DFT results

formula, space group, system, method, cell volume per atom [Å³ per atom], measured
MgCd2SeTe2, "P3m1, #156", -, PET-OMat-S+D3(BJ) (machine-learned potential), 31.9, -
B2NP, "Pmm2, #25", pressure: 0.5 GPa, PBE+D3(BJ), 11.8, -
GaFe2, "Cmmm, #65", pressure: 12 GPa, PBEsol, 11.1, -
Hg2Th, "P6_3/mmc, #194", (10-10) in-plane biaxial strain of -2.4%, PBEsol, 24.4, unstrained Hg2Th (P63/mmc): volume = 25.12 Å³/atom (diffraction)
WTiO5, "I4mm, #107", pressure: 20 GPa, PBE, 14.6, -
AlGaInN3, "Cm, #8", "Cm ordering, 57% unlike pairs", PBEsol, 12.3, -
H2MnO2, C2/m, -, r²SCAN+rVV10, 8.7, "H2MnO2 (P-3m1): volume = 8.20 Å³/atom (300 K, diffraction)"
beta-silicon nitride, "P6_3/m, #176", (0001) in-plane biaxial strain of +1.5%, PET-MAD-S 1.6 (machine-learned potential), 10.6, "unstrained Si3N4 (P63/m): volume = 10.39 Å³/atom (150 K, diffraction)"
TiAl2BaO6, "P4/mmm, #123", -, MACE-MPA-0+D3(BJ) (machine-learned potential), 10.4, -
CuMgH3F, "Amm2, #38", -, r2SCAN, 9.9, -
NbRuSr2O6, "C2/m, #12", under uniaxial strain of -2% in the [010] direction, SevenNet-0 (machine-learned potential), 12.9, -
La2S2Te, "I4/mmm, #139", pressure: 2 GPa, PBEsol, 27.7, -
InB3N4, "Pmm2, #25", -, PBE+D3(BJ), 11.4, -
gamma-MoC, P-6m2, at 9 GPa, RPBE, 10.2, -
bismuth(III) oxide, "P4_2/mcm, #132", -, PBEsol, 16.7, Bi2O3 (P-421c): volume = 16.88 Å³/atom (diffraction)
Au3Cu5In8, P-3m1, -, SevenNet-0 (machine-learned potential), 20.6, -
Ta2ScLaO8, "Cm, #8", -, PBEsol, 13.2, -
B2 AuCd, -, -, PBE, 19.4, volume = 18.30 Å³/atom (diffraction)
Mo3TiS4Se4, "Pmm2, #25", (010) in-plane biaxial strain of +3%, LDA, 19.2, -
platinum disulfide, "P-3m1, #164", -, vdW-DF-cx, 17.5, volume = 18.26 Å³/atom (diffraction)
ordered Mg0.5Zn0.5O, "P4/mmm, #123", -, LDA, 9.2, -
AlMo, P4/mmm, -, LDA, 14.7, -
Mg5S2Se2Te, Imm2, -, PBEsol, 25.8, -
PtSSe, "P3m1, #156", -, LDA, 19.3, -
In4TeSeS2, P3m1, +1% biaxial strain in the (0001) plane, PBE+D3(BJ), 29.7, -
SiGa, "I-4m2, #119", -, WC, 16.9, -
ordered K1.5Na0.5TeO3, "P-3, #147", (0001) in-plane biaxial strain of -2.4%, MACE-MPA-0 (machine-learned potential), 18.4, -
AuSi2N3, "Cmc2_1, #36", (100) in-plane biaxial strain of -1.2%, PBEsol, 11.0, -
Cu9CeMg2, "P6_3/mmc, #194", -, MACE-MPA-0 (machine-learned potential), 15.0, -
AgPtTa3W3, "Pmmm, #47", (001) in-plane biaxial strain of -2.25%, PBEsol, 16.0, -
ordered Sn0.25Ge0.5Si0.25O2, "Pmmm, #47", (001) in-plane biaxial strain of -1.5%, rigid-ion Morse (force field), 9.5, -
VHfO4, "P-4m2, #115", -, PBEsol, 10.0, -